DFT results

- BaSrSn2N4 in I-4: DFT-HSE06 calculated minimum direct energy gap 2.27 eV
- ZrWC2 in P63/mmc: DFT-r2SCAN volume 11.4 Å3/atom
- α-Pd3Mg: DFT-r2SCAN heat of formation -0.47 eV/atom
- Li2SrRh2 in I4/mmm: DFT-r2SCAN magnetic moment 0.22 μB per atom
- TaLu2LiO6 in R3: r²SCANh calculated minimum direct energy gap 5.89 eV, density 8.36 g cm⁻³, formation energy with respect to competing phases 50 meV atom⁻¹
- Chevrel-phase Mo6GdS8: DFT-r2SCAN (remark: the magnetic order is undecided) largest atom-resolved magnetic moment 6.95 μB, saturation magnetisation μ_0M_s 0.00 T, abs((N_↑ − N_↓)/(N_↑ + N_↓)) at E_F 0.0 %; vs measured: ordered moment = 6.5 μB (Chevrel, for Gd, z-component, low-temperature saturated, neutron diffraction)
- IrLa2Si2 in P4/mbm: DFT-PBE density 8.26 g cm⁻³, formation energy with respect to competing phases 113 meV atom⁻¹, crystal binding energy relative to isolated atoms 5.76 eV/atom, Fermi-level density of states 0.79 per eV per atom
- Zr4CoN4 in P3m1: DFT-r2SCAN heat of formation -1.46 eV/atom
- CrRbSe2 in R-3m: DFT-r2SCAN heat of formation -1.09 eV/atom
- VCs2F6 in Cmcm: DFT-r2SCAN largest atom-resolved magnetic moment 0.76 μB, saturation magnetisation μ_0M_s 0.07 T, energy of the lowest non-ferromagnetic order relative to the ferromagnetic state 0.0 meV per magnetic atom
- SnGe2Cl4 in P-3m1: HSEsol magnetic moment 0.00 μB per atom
- IrSiTe3 in R-3: r²SCAN+rVV10 heat of formation -0.23 eV/atom
- BaLi2Si2O6 in P2_1: DFT-r2SCAN volume 12.9 Å3/atom
- ClO2F in Cc: DFT-r2SCAN magnetic moment 0.00 μB per atom
- Ga6CuEr2 in Fm-3m: DFT-PBE (remark: 4f moments left out) magnetic moment 0.00 μB per atom
- Y2O3 in R-3c, compare: structure: DFT-PBE PBE-optimized volume 14.78 Å3/atom, PBE formation energy -3.525 eV/atom; vs measured: Y2O3 (C-type, Ia-3): formation enthalpy = -1905 kJ/mol; Y2O3 (Ia-3): volume = 14.87 Å³/atom (diffraction)
- double perovskite WMgSr2O6 in I4/m: DFT-r2SCAN heat of formation -3.02 eV/atom
- MgTa2S4 in C2/m: DFT-HSE06 calculated VBM–CBM gap 0.00 eV
- W2LuRbO8 in P4/nnc: DFT-HSE06 volume 15.2 Å3/atom
- Mn2NaKO4 in Pmmn: r²SCAN+rVV10 density 4.16 g cm⁻³, crystal binding energy relative to isolated atoms 4.60 eV/atom
- BeEu2Si3 in Imm2: DFT-r2SCAN largest atom-resolved magnetic moment 6.74 μB, saturation magnetisation μ_0M_s 0.00 T, abs((N_↑ − N_↓)/(N_↑ + N_↓)) at E_F 0.0 %, energy of the lowest non-ferromagnetic order relative to the ferromagnetic state -14 meV per magnetic atom
- Sn2Ni3CuS8 in Imm2: DFT-r2SCAN (remark: the magnetic order is undecided) largest atom-resolved magnetic moment 1.13 μB, saturation magnetisation μ_0M_s 0.05 T, abs((N_↑ − N_↓)/(N_↑ + N_↓)) at E_F 100 %
- TcCuSr2O5 in Pmmm: DFT-r2SCAN volume 13.2 Å3/atom
- SrRbF3 in Pnma: DFT-HSE06 calculated minimum direct energy gap 8.37 eV